DFT results

DFT (PBEsol) run on Ca2AuN (space group R-3m) (remark: without LO-TO splitting) finished: highest zone-center phonon frequency = 408 cm⁻¹
PET-OMat-S (machine-learned potential) run on L12 NbRh3, biaxial ε∥ = -3%, (111) plane (remark: without LO-TO splitting) finished: highest zone-center phonon frequency = 261 cm⁻¹
DFT (r2SCAN) run on ordered RbMg0.5Cd0.5F3 (space group Fm-3m), +2.25% (001) biaxial strain, out-of-plane dimension fixed (remark: without LO-TO splitting) finished: highest zone-center phonon frequency = 465 cm⁻¹
DFT (PBEsol) run on PbZn4SeTe4 (space group R3m), cell parameters taken from CdZn4SeTe4 (remark: without LO-TO splitting) finished: highest zone-center phonon frequency = 228 cm⁻¹
DFT (PBEsol) run on HgGa4Bi4Te (space group R3m) (remark: without LO-TO splitting) finished: highest zone-center phonon frequency = 192 cm⁻¹
DFT (PBEsol) run on ordered Mg0.75Zn0.25O (space group Pmm2), external pressure of 12 GPa (remark: without LO-TO splitting) finished: highest zone-center phonon frequency = 611 cm⁻¹
MACE-MPA-0 (machine-learned potential) run on Mg2Cu2Al (space group Immm) (remark: without LO-TO splitting) finished: highest zone-center phonon frequency = 331 cm⁻¹
rVV10 run on SnO (space group P6_3mc) (remark: without LO-TO splitting) finished: highest zone-center phonon frequency = 494 cm⁻¹
DFT (PBEsol) run on YInSTe (space group R3m) (remark: without LO-TO splitting) finished: highest zone-center phonon frequency = 229 cm⁻¹
DFT (r2SCAN) run on Sr2Ta2O7 (space group Cmcm) (remark: without LO-TO splitting) finished: highest zone-center phonon frequency = 878 cm⁻¹
rev-vdW-DF2 run on ScOCl (space group Pmmn) (remark: without LO-TO splitting) finished: highest zone-center phonon frequency = 577 cm⁻¹
DFT (r2SCAN) run on RbTlBa2Cl6 (space group R3) (remark: without LO-TO splitting) finished: highest zone-center phonon frequency = 210 cm⁻¹
DFT (r2SCAN) run on ZnIn6SnN8 (space group P-42m) (remark: without LO-TO splitting) finished: highest zone-center phonon frequency = 632 cm⁻¹
DFT (r2SCAN) run on BaSr3O4 (space group Cmmm) (remark: without LO-TO splitting) finished: highest zone-center phonon frequency = 442 cm⁻¹
MACE-MPA-0 (machine-learned potential) run on WTi3C4 (space group Pmm2) (remark: without LO-TO splitting) finished: highest zone-center phonon frequency = 616 cm⁻¹
DFT (r2SCAN) run on beta-PbO2 (space group P42/mnm), -2.4% biaxial strain in the (100) plane (remark: without LO-TO splitting) finished: highest zone-center phonon frequency = 645 cm⁻¹ [experiment: unstrained PbO2 (P42/mnm): highest zone-centre phonon 653 cm⁻¹ (Raman)]